DFT results

Within r2SCAN, YMnC₂ (space group Pnma) is found to have a volume of 12.0 Å3/atom.
NaCl-type caesium hydride was studied in r2SCAN+rVV10, where its volume equals 31.0 Å3/atom. When CsH (Fm-3m) is measured, the volume is 32.40 Å³/atom (diffraction).
Ba₂Ga₂Se₅ (space group Pbca) was studied in r2SCAN, where its volume equals 29.4 Å3/atom.
RuRe₂O₆ (space group Pbcn) was studied in r2SCAN, where its volume equals 10.3 Å3/atom.